DFT results

Formula, Space group, System, Functional, Remark, Result, expt.
tetragonal cesium indium bromide (Cs2InBr5), "P4/mmm, #123", -, SevenNet-l3i5 (machine-learned potential), -, formation energy -1.46 eV per atom, -
monoclinic barium silver titanium fluoride (BaAg2TiF8), "P2/m, #10", -0.75% biaxial strain in the (100) plane, B3PW91, -, computed smallest direct gap 3.901 eV, -
rhombohedral lithium calcium silver bromide (LiCa2AgBr6), "R3, #146", -, HSE, -, computed band gap 4.60 eV, -
ThOsH6, R-3m, at 6 GPa, GGA-PBEsol, -, lowest optical phonon at the zone centre (negative if imaginary) 86.89 cm⁻¹; mean electronic relative permittivity 10.16; long-wavelength refractive index (mean over directions) 3.187; birefringence (extraordinary less ordinary index) -0.017, -
tetragonal Sr2BaGa intermetallic, "P4mm, #99", -, SevenNet-0 (machine-learned potential), -, lowest optical phonon at the zone centre (negative if imaginary) 37.96 cm⁻¹, -
tetragonal Rb2MgSiO4, "I-42m, #121", -, HSE, -, computed smallest direct gap 5.411 eV, -
CoTaO3, R-3, on the lattice of CoVO3, PET-OMat-S (machine-learned potential), without LO-TO splitting, highest zone-center phonon frequency 680 cm⁻¹, -
monoclinic scandium aluminum nitride (ScAlN2), "C2/m, #12", "+2% uniaxial strain along [100], other dimensions held", LAK, -, computed band gap 1.38 eV, -
trigonal Ba3GeSn2O9, "P-3m1, #164", -, r²SCAN, -, lowest optical phonon at the zone centre (negative if imaginary) 111.0 cm⁻¹, -
monoclinic In2Al3GaP4Sb2, "Cm, #8", -, GGA-PBEsol, -, bulk modulus 64 GPa, -
SbCu, P63/mmc, -, HSE, -, computed band gap 0.00 eV, -
trigonal potassium copper iridium hydride (K2CuIrH6), "P-3m1, #164", -0.5% biaxial strain in the (0001) plane, vdW-DF-cx, -, volume 13.6 Å³ per atom, -
W2PtAg, Amm2, -, HSE, -, computed band gap 0.00 eV, -
tetragonal InGa4P3As2, "I-4m2, #119", -, mBEEF, -, hole mass (harmonic mean over directions) 0.188 m_e, -
trigonal CaSnTeO6, "P312, #149", -, r²SCAN, -, mean electron effective mass 0.43 electron masses, -
TaMoAs2, Imm2, -, r²SCAN, -, longest distance from As to its first shell of neighbours 2.607 Å, -
orthorhombic SnS, "Pnma, #62", at 3 GPa, r²SCAN, -, bulk modulus 46 GPa, SnS (Pnma): bulk modulus = 36.6 GPa (synchrotron powder XRD under pressure)
tetragonal ScPd5Al4 intermetallic, "P4/mmm, #123", -, r2SCAN+rVV10, -, density of states within about 0.2 eV of the Fermi level 0.394 states/eV per atom, -
rhombohedral scandium tin selenide (Sc2SnSe), "R-3m, #166", on the lattice of Sc2GeSe, HSE12, -, computed band gap 0.00 eV, -
tetragonal mercury gallium sulfide (HgGaS2), "I4/mcm, #140", on the lattice of InGaS2, PBEsol+D3, -, density of states within about 0.2 eV of the Fermi level 0.314 states/eV per atom, -
orthorhombic Ga2Al2As3Sb, "Amm2, #38", -, GGA-PBEsol, -, elastic Debye temperature 320.9 K, -
tetragonal AlBN2, "P-4m2, #115", at 7.5 GPa, DD-RSH-CAM, -, computed band gap 5.29 eV, -
trigonal Hf3PtS3Se5, "P3m1, #156", +2% biaxial strain in the (0001) plane, r2SCAN+rVV10, -, volume 23.8 Å³ per atom, -
FrRbKH3, C2/m, -, r²SCAN, -, formation energy -0.23 eV per atom, -
trigonal gold indium gallium oxide (Au4In3GaO8), "P-3m1, #164", -, HSE, -, computed smallest direct gap 2.508 eV, -
monoclinic indium gallium aluminum antimonide (InGaAlSb3), "Cm, #8", -, GGA-PBEsol, -, formation energy -0.09 eV per atom, -
CsHgBiBr3Cl3, P1, -, r²SCAN, -, density 4.132 g/cm³; lattice constant a 7.282 Å; lattice constant b 7.317 Å; lattice constant c 7.701 Å; mean distance from the Cs site to its 6 nearest neighbours 3.596 Å, -
trigonal cobalt aluminum germanide (Co2AlGe2), "P-3m1, #164", +2% biaxial strain in the (0001) plane, SCAN, -, density of states within about 0.2 eV of the Fermi level 0.361 states/eV per atom, -
cubic barium tin fluoride (BaSnF6), "Fm-3m, #225", -1.6% biaxial strain in the (001) plane, DD-r2SCANH+SOC, -, computed smallest direct gap 12.90 eV, -
monoclinic indium gallium antimonide (InGa2Sb3), "C2/m, #12", -, GGA-PBEsol, -, formation energy -0.02 eV per atom, -
Pd2PtCu, P4/mmm, on the lattice of Pd2PtAu, HSE, -, density of states within about 0.2 eV of the Fermi level 1.020 states/eV per atom; mean Fermi velocity 3.464 10⁵ m/s, -
FeRu3Ga12, Amm2, -, PET-MAD-S 1.6 (machine-learned potential), -, lowest optical phonon at the zone centre (negative if imaginary) 59.14 cm⁻¹, -